| compound | space group | case | theory | remark | result | experiment |
|---|---|---|---|---|---|---|
| HfTaC2 | R-3m | (10-10) face, d_slab = 4.6 Å | PBEsol | - | D(E) averaged from about 0.2 eV below to about 0.2 eV above E_F 0.566 states/eV per atom | - |
| HfTiTaN3 | P3m1 | (11-20) face, d_slab = 9.2 Å | LDA | - | D(E) averaged from about 0.2 eV below to about 0.2 eV above E_F 0.492 states/eV per atom | - |
| α-tin monoxide | P4/nmm | - | LDA | - | D(E) averaged from about 0.2 eV below to about 0.2 eV above E_F 0.056 states/eV per atom | - |
| LaAu | Cmcm | - | LDA | - | D(E) averaged from about 0.2 eV below to about 0.2 eV above E_F 0.752 states/eV per atom; ⟨v_F⟩ 4.380 10⁵ m/s | - |
| WC | Cmcm | - | r²SCAN | - | D(E) averaged from about 0.2 eV below to about 0.2 eV above E_F 0.404 states/eV per atom; ⟨v_F⟩ 7.440 10⁵ m/s | - |
| 1T-tantalum disulfide | - | - | LDA | - | D(E) averaged from about 0.2 eV below to about 0.2 eV above E_F 0.470 states/eV per atom; ⟨v_F⟩ 5.554 10⁵ m/s | - |
| D023 zirconium trialuminide | I4/mmm | (100) face, d_slab = 6.0 Å | PBEsol | - | D(E) averaged from about 0.2 eV below to about 0.2 eV above E_F 0.707 states/eV per atom | - |
| IrCo | R-3m | - | LDA | - | D(E) averaged from about 0.2 eV below to about 0.2 eV above E_F 1.333 states/eV per atom; ⟨v_F⟩ 4.208 10⁵ m/s; spin polarization near E_F -0.04 %; largest single-site spin moment (m_max) 0.969 μ_B | - |
| FeNiB2 | Amm2 | (010) face, d_slab = 7.3 Å | PBE | - | D(E) averaged from about 0.2 eV below to about 0.2 eV above E_F 0.552 states/eV per atom; spin polarization near E_F -14.86 %; largest single-site spin moment (m_max) 2.116 μ_B | - |
| orthorhombic MnP | Pnma | - | LDA | - | D(E) averaged from about 0.2 eV below to about 0.2 eV above E_F 0.630 states/eV per atom; spin polarization near E_F -31.51 %; largest single-site spin moment (m_max) 1.307 μ_B | ordered moment 1.29 μB (for Mn) |
| NiAl2 | C2/m | (100) face, d_slab = 6.3 Å | PBEsol | - | D(E) averaged from about 0.2 eV below to about 0.2 eV above E_F 0.417 states/eV per atom | - |
| InAl6 | C2/m | (100) surface, 9.4 Å film | PBE | - | D(E) averaged from about 0.2 eV below to about 0.2 eV above E_F 0.512 states/eV per atom | - |
| titanium | - | (0001) film, thickness of about 9 Å, with substitution of the outermost Ti by Ag | WC | - | D(E) averaged from about 0.2 eV below to about 0.2 eV above E_F 1.081 states/eV per atom | - |
| Pt3Se4Te2 | P3m1 | - | PBE+rVV10L | - | D(E) averaged from about 0.2 eV below to about 0.2 eV above E_F 0.319 states/eV per atom | - |
| B2 CoFe | Pm-3m | - | r²SCAN | - | D(E) averaged from about 0.2 eV below to about 0.2 eV above E_F 0.379 states/eV per atom; ⟨v_F⟩ 6.260 10⁵ m/s; spin polarization near E_F -31.47 %; largest single-site spin moment (m_max) 2.978 μ_B | ordered moment 2.8 μB (for Fe, ordered alloy, approximate, neutron diffraction and magnetization) |
| PdNiGe2 | Pmn21 | (100) surface, 3.5 Å film | PBEsol | - | D(E) averaged from about 0.2 eV below to about 0.2 eV above E_F 0.597 states/eV per atom | - |
| L10 iron palladium | - | (110) face, d_slab = 7.6 Å | PBEsol | - | D(E) averaged from about 0.2 eV below to about 0.2 eV above E_F 0.981 states/eV per atom; spin polarization near E_F -69.11 %; largest single-site spin moment (m_max) 3.079 μ_B | - |
| B2 AuMg | - | - | LDA | - | D(E) averaged from about 0.2 eV below to about 0.2 eV above E_F 0.272 states/eV per atom; ⟨v_F⟩ 13.07 10⁵ m/s | - |
| PTaC2 | R3m | (11-20) face, d_slab = 9.1 Å | r2SCAN+SOC | doubtful: the cells may differ in a second way, such as a distortion that only some of them made, so their differences needn't come from the stated change | D(E) averaged from about 0.2 eV below to about 0.2 eV above E_F 0.363 states/eV per atom | - |
| HfTi2 | - | (100) film, about 7 Å thick ({111} on the underlying cubic axes), with Ta for the outermost Ti | PBE | - | D(E) averaged from about 0.2 eV below to about 0.2 eV above E_F 1.519 states/eV per atom | - |
| NiCuAl | P3m1 | - | PBE | - | D(E) averaged from about 0.2 eV below to about 0.2 eV above E_F 0.549 states/eV per atom; ⟨v_F⟩ 4.819 10⁵ m/s; arithmetic mean of the Voigt and Reuss shear moduli 51.92 GPa; Young's modulus E in the Hill approximation 137.8 GPa; C11 203.1 GPa; C12 94.83 GPa | - |
| MgZrRuIn | P4mm | (110) face, d_slab = 11.6 Å | MS2 | - | D(E) averaged from about 0.2 eV below to about 0.2 eV above E_F 0.689 states/eV per atom | - |
| CoAg | P-6m2 | (11-20) surface, 5.3 Å film | WC | - | D(E) averaged from about 0.2 eV below to about 0.2 eV above E_F 1.063 states/eV per atom; spin polarization near E_F -64.97 %; largest single-site spin moment (m_max) 1.822 μ_B | - |
| La2Ni2In | P4/mbm | - | r²SCAN | - | D(E) averaged from about 0.2 eV below to about 0.2 eV above E_F 0.662 states/eV per atom | - |